DFT results

| Formula | Symmetry | Theory | Theoretical smallest valence-to-conduction band gap at the same k-point [eV] | experiment |
|---|---|---|---|---|
| AlGa₂P₃ | P3m1, trigonal | GW (G0W0@PBE) | 2.775 | - |
| Ag₃LiCl₂Br₂ | P4mm, tetragonal | PBE+SOC | 2.488 | - |
| AlSc₂N₃ | P3̄m1, trigonal | HSE06 | 2.461 | - |
| SnZnO₃ | C2/m, monoclinic | HSE06@PBE | 2.599 | SnZnO3 (R-3): optical gap 3.7 eV (at an unstated temperature, by optical absorption) |